First-principles data

| Compound | Space group | Case | Theory | Remark | Result | measured |
|---|---|---|---|---|---|---|
| MnCoNi6 | P4/mmm | - | PET-OMat-S (machine-learned potential) | - | bulk modulus B0 184 GPa | - |
| Ge2SbBiS5 | P3m1 | - | rev-vdW-DF2 | - | calculated min. direct gap 0.521 eV | - |
| CdO | - | sheet | rSCAN | doubtful | electron affinity (EA) 3.97 eV | - |
| titanium orthosilicate | F-43m | on the lattice of ZrSiO4 | HSE03 | - | calculated min. direct gap 4.868 eV | - |
| CuBiN2 | I-42d | - | PET-MAD-S 1.6 (machine-learned potential) | - | G_Hill 26.49 GPa; Young's modulus E in the Hill approximation 74.13 GPa; stiffness matrix element C11 128.6 GPa; stiffness matrix element C12 112.6 GPa; stiffness matrix element C13 116.2 GPa; stiffness matrix element C33 170.7 GPa | - |
| H4CaMgO4 | C2/m | - | PBE+D3(BJ) | - | bulk modulus B0 48 GPa | - |
| TiMoNb3Ru5 | Pm | - | DFT (PBE) | - | cell volume per atom 15.5 Å^3/atom | - |
| SrCaTi2O6 | P4mm | +3.6% biaxial strain in the (001) plane | DFT (PBEsol) | - | cell volume per atom 12.1 Å^3/atom | - |
| antifluorite sodium oxide | - | +2.4% biaxial strain in the (110) plane | HSE06@PBE | - | calculated band gap 3.32 eV | - |
| NaLiSe2 | P63/mmc | - | DFT (PBEsol) | - | cell volume per atom 22.3 Å^3/atom | - |
| Ge3Si3N8 | P31c | +1% biaxial strain in the (0001) plane | DFT (r2SCAN) | - | cell volume per atom 11.5 Å^3/atom | - |
| Ga2Al2SbPAs2 | Aem2 | -1.5% biaxial strain in the (010) plane | DFT (LDA) | - | CBM effective mass 0.14 m₀ | - |
| Sn2OF2 | C2/m | -1% biaxial strain in the (001) plane | rev-vdW-DF2 | - | a-axis length 9.118 Å; lattice parameter b 7.828 Å; lattice parameter c 5.224 Å; D_calc 5.246 g cm⁻³; mean nearest-neighbor separation 2.139 Å; distance from oxygen to the closest atom in its first coordination shell 2.079 Å | Sn2OF2 (C2/m): a = 9.296, b = 8.076, c = 5.074 Å (diffraction structure determination, on the paper's own axes); unstrained Sn2OF2 (C2/m): density 5.11 g/cm³ (single crystal, measured density) |
| CdHgZn2S4 | Cm | - | DFT (PBE) | - | CBM effective mass 0.12 m₀ | - |
| ScCu2InO4 | P2/m | -4.5% uniaxial strain along [100], other dimensions held | SevenNet-0 (machine-learned potential) | - | E_strained − E_unstrained 15.27 meV per atom; uniaxial stress (tension positive) -8.105 GPa | - |
| Co5Ge2Si3 | C2/m | +0.75% biaxial strain in the (001) plane | DFT (PBEsol) | - | cell volume per atom 11.1 Å^3/atom | - |
| MnPtCuNi5 | Pmmm | - | DFT (PBEsol) | - | DOS near EF (about ±0.2 eV) 1.350 states/eV per atom; near-EF spin polarization -29.95 %; largest atomic spin magnetic moment 3.216 Bohr magnetons | - |
| AlInN2 | P-6m2 | - | PBE+D3(BJ) | - | D_calc 4.054 g cm⁻³; mean nearest-neighbor separation 1.953 Å; a-axis length 3.382 Å; lattice parameter c 7.020 Å; average nearest-neighbor distance at the 3-coordinate In site 1.953 Å | - |
| beta-Mg3As2 | P-3m1 | - | DFT (PBEsol) | - | cell volume per atom 21.0 Å^3/atom | Mg3As2 (Pn-3m): volume 22.70 Å³/atom (diffraction) |
| Cu2PF | R-3m | at 2 GPa | DFT (PBEsol) | - | DOS near EF (about ±0.2 eV) 0.311 states/eV per atom; Fermi velocity averaged over the Fermi surface 6.055 10⁵ m/s | - |
| BaSrNiAsO6 | F-43m | +1% uniaxial strain along [001] | DFT (PBEsol) | - | D_calc 6.494 g cm⁻³; mean nearest-neighbor separation 2.068 Å; distance from nickel to the closest atom in its first coordination shell 1.967 Å; longest Ni–neighbour distance in the first coordination sphere 2.005 Å; average transverse strain -0.284 % | - |
| paraelectric LiNbO3 | R-3c | +1.5% biaxial strain in the (0001) plane | PET-OMat-S (machine-learned potential) | - | cell volume per atom 11.3 Å^3/atom | unstrained LiNbO3 (R-3c): volume 10.29 Å³/atom (diffraction) |
| 1T-PtSe2 | P-3m1 | at 1 GPa | PBE+D3(BJ) | - | relative change in volume ΔV/V0 -1.526 % | - |
| TiHf | Pmm2 | - | DFT (PBEsol) | - | ΔEf 0.01 eV per atom | - |